Simulation summary

manganese zinc carbide (Mn$_{3}$ZnC) in Pm$\bar{3}$m, +2.4% biaxial strain in the (110) plane; GGA-PBEsol; DOS within ~0.2 eV of E$_{F}$ 0.791 states/eV per atom; spin polarization near E$_{F}$ -14.36 %; maximum atom-resolved spin moment 2.110 μ_B; direction-averaged in-plane stress σ$_{ip}$ (positive for tension) 4.877 GPa [experiment: unstrained Mn3ZnC (Pm-3m): ordered moment 1.3 μB (powder, for Mn, 295 K, neutron diffraction)]
Pd-In compound PdIn in Pm$\bar{3}$m, -2% biaxial strain in the (111) plane; r2SCAN+rVV10; DOS within ~0.2 eV of E$_{F}$ 0.302 states/eV per atom; Fermi velocity averaged over the Fermi surface 11.40 10⁵ m/s; ΔE vs. the undeformed cell 10.21 meV per atom; direction-averaged in-plane stress σ$_{ip}$ (positive for tension) -5.057 GPa
hafnium copper hydride (Hf$_{2}$CuH$_{2}$) in I4/mmm; r2SCAN+SOC; DOS within ~0.2 eV of E$_{F}$ 0.612 states/eV per atom
Ta-W-Mo compound TaWMo$_{4}$ in Cmmm, -3% biaxial strain in the (010) plane, other dimensions held; GGA-PBEsol; DOS within ~0.2 eV of E$_{F}$ 0.475 states/eV per atom; ΔE vs. the undeformed cell 63.47 meV per atom; direction-averaged in-plane stress σ$_{ip}$ (positive for tension) -23.01 GPa
NbNi2Cu in P4/mmm, on the lattice of NbIr2Cu; WC; DOS within ~0.2 eV of E$_{F}$ 1.670 states/eV per atom; Fermi velocity averaged over the Fermi surface 1.544 10⁵ m/s; spin polarization near E$_{F}$ 41.30 %; maximum atom-resolved spin moment 0.460 μ_B
scandium titanium nitride (Sc$_{2}$TiN$_{2}$) in R$\bar{3}$m; MS0; DOS within ~0.2 eV of E$_{F}$ 0.390 states/eV per atom
Sr2CaZn in P4mm; MS-B86bl; DOS within ~0.2 eV of E$_{F}$ 0.988 states/eV per atom; Fermi velocity averaged over the Fermi surface 3.363 10⁵ m/s
L12 FePt$_{3}$, -1.5% uniaxial strain along [110]; r2SCAN meta-GGA (remark: not the ground state); DOS within ~0.2 eV of E$_{F}$ 0.719 states/eV per atom; Fermi velocity averaged over the Fermi surface 4.281 10⁵ m/s; spin polarization near E$_{F}$ -24.76 %; maximum atom-resolved spin moment 3.568 μ_B; ΔE vs. the undeformed cell 2.672 meV per atom; stress along the uniaxial loading direction (positive for tension) -4.183 GPa [experiment: unstrained FePt3 (Pm-3m): ordered moment 3.3 μB (for Fe, neutron diffraction)]